Calculated properties

At the PET-OMAD-S+D3(BJ) (machine-learned potential) level, Mg₃SeTe₂ (space group No. 156) (remark: without LO-TO splitting) shows an ω_max(Γ) of 314 cm^-1.

According to DFT (PBEsol), PbTi2SiO6 (space group P4mm) has a formation energy of -2.4 eV per atom.

According to rev-vdW-DF2, Ge₂TiSbTe₅ (space group No. 156) (-1% [11-20] uniaxial strain) has an a-axis lattice constant of 4.146 angstrom, a c of 17.05 angstrom, a ρ of 6.271 g/cm^3, an average nearest-neighbor distance ⟨dNN⟩ of 2.880 angstrom, a minimum first-shell distance around Te of 2.824 angstrom and a d_max from Te to its first coordination shell of 3.113 angstrom.

According to DFT (PBEsol), Ni₃N₄ (space group No. 227) has a calculated Eg of 0.0 eV.

At the DFT (PBEsol) level, SbGaBN₃ (space group No. 8) shows a calculated Eg of 0.0 eV.

At the DFT (PBEsol) level, PdNi₃Si₂ (space group No. 164) shows a DOS within ~0.2 eV of EF of 0.557 states/eV per atom.

At the DFT (LDA) level, Ge₃Si (space group No. 160) (remark: without LO-TO splitting) shows an ω_max(Γ) of 397 cm^-1.

At the vdW-DF-C09 level, Y₃Sc₃FeSb₂ (space group No. 38) (+2% [010] uniaxial strain) shows a volume of 24 Å³/atom.

According to PET-OMat-S (machine-learned potential), MnPt₄Ni₃ (space group No. 99) has a GH of 75.56 GPa, a VRH Young's modulus of 198.3 GPa, a second-order elastic constant C11 of 255.6 GPa, a second-order elastic constant C12 of 156.1 GPa, a second-order elastic constant C13 of 136.9 GPa and a second-order elastic constant C33 of 222.2 GPa.

At the DFT (PBEsol) level, GeS (space group No. 160) shows a second-order elastic constant C44 of 57.58 GPa, an isotropic Poisson ratio (VRH) of 0.202, an isotropic aggregate VP of 4.908 km s⁻¹, a transverse acoustic velocity vT in polycrystalline form of 2.999 km s⁻¹ and a Debye temperature derived from elastic moduli of 368.3 K.

At the PET-OMat-S (machine-learned potential) level, CaPCl (space group I4mm) shows a formation energy of -0.9 eV per atom.

According to PW91, RbLuSeTe (space group No. 25) (constrained to the CsLuSeTe lattice) has a calculated Eg (direct) of 1.456 eV.

At the vdW-DF-C09 level, LiMg₂Zn (space group No. 225) shows a volume of 18 Å³/atom.

At the DFT (PBEsol) level, InGa2AlSb4 (space group R3m) shows a formation energy of -0.1 eV per atom.

At the MACE-MPA-0+D3(BJ) (machine-learned potential) level, Bi₂O₂BrI (space group No. 99) shows a volume of 22 Å³/atom.

At the optB88-vdW level, bulk Janus 3R-MoSSe (under an applied pressure of 3 GPa) shows a calculated Eg of 0.5 eV. Experiment gives MoSSe (P3m1) an optical gap of 1.78 eV (film, 1 layer, 0 K, photoluminescence of the neutral exciton).

At the PET-MAD-S 1.6 (machine-learned potential) level, Au₄NF (space group No. 119) shows a formation energy of 0.4 eV per atom.

According to EAM (force field), Ta6AgAl (space group Pm-3) (+1.5% biaxial strain in the (001) plane, other dimensions held) has an E_strain of 9.995 meV per atom and a ⟨σ∥⟩ (tension positive) of 5.611 GPa.

According to DFT (PBEsol), Zn₂SeTe (space group No. 115) has a calculated Eg of 0.9 eV. When ZnSe0.5Te0.5 (alloy, F-43m) is measured, the band gap is 2.3 eV.

At the DFT (LDA) level, Hf₂HF (space group No. 115) (under an applied pressure of 6 GPa) shows a DOS within ~0.2 eV of EF of 0.483 states/eV per atom and a mean Fermi velocity ⟨vF⟩ of 3.560 10⁵ m/s.

At the PET-OMat-S (machine-learned potential) level, MgO (space group No. 136) (constrained to the ZnO lattice) shows a lowest q = 0 optical phonon frequency ν_opt (minus sign if imaginary) of 106.7 cm^-1.

According to DFT (LDA), a sheet of SnI2 has an electron affinity (EA) of 4.0 eV.

According to DFT (PBEsol), InNaO (space group No. 123) has a ρ of 5.134 g/cm^3, an average nearest-neighbor distance ⟨dNN⟩ of 2.270 angstrom, an a-axis lattice constant of 3.346 angstrom, a c of 4.444 angstrom and a mean distance d_avg of the 2 nearest atoms from the Na site of 2.366 angstrom.

At the hybrid DFT (HSE06) level, FeCr₂S₄ (space group No. 227) (remark: doubtful: the run may have ended in a false, metastable or unconverged electronic or spin state) shows a calculated Eg of 0.0 eV.

At the DFT (r2SCAN) level, hexagonal LiO shows an electron effective mass of 0.88 m₀.

At the DFT (PBE) level, MnFeNi₂ (space group No. 123) shows a magnetic moment of 0.0 μB per atom.

According to PET-OMat-S (machine-learned potential), orthorhombic BaI2 (space group Pnma) (+0.75% uniaxial strain along [100]) has an E_strain of 0.139 meV per atom and a uniaxial stress σ (positive in tension) of 0.134 GPa.

According to PW91, Ni₇AuIn₄ (space group No. 187) (under an applied pressure of 16 GPa) has a calculated Eg of 0.0 eV.

According to HSE06@PBE, Na₃LiS₄ (space group No. 164) ((0001) biaxial strain, ε = +2.4%) has a calculated Eg (direct) of 2.515 eV.

According to DFT (PBE), HfC (space group Fm-3m) (on the lattice of NbC) has an isotropic Poisson ratio (VRH) of 0.237, an isotropic aggregate VP of 6.914 km s⁻¹, a transverse acoustic velocity vT in polycrystalline form of 4.061 km s⁻¹ and a Debye temperature derived from elastic moduli of 597.9 K. In the lab, unstrained HfC (Fm-3m) shows a Poisson's ratio of 0.18 (298 K) and a Debye temperature of 549 K (calorimetric, per gram-atom of alloy, low-temperature heat capacity).

At the TPSS level, a 2D slab of BiAsSe₂Te (+2% equibiaxial in-plane strain) shows an electron effective mass of 0.09 m₀.

At the SevenNet-0 (machine-learned potential) level, ScGa₃N₄ (space group No. 221) shows a volume of 10 Å³/atom.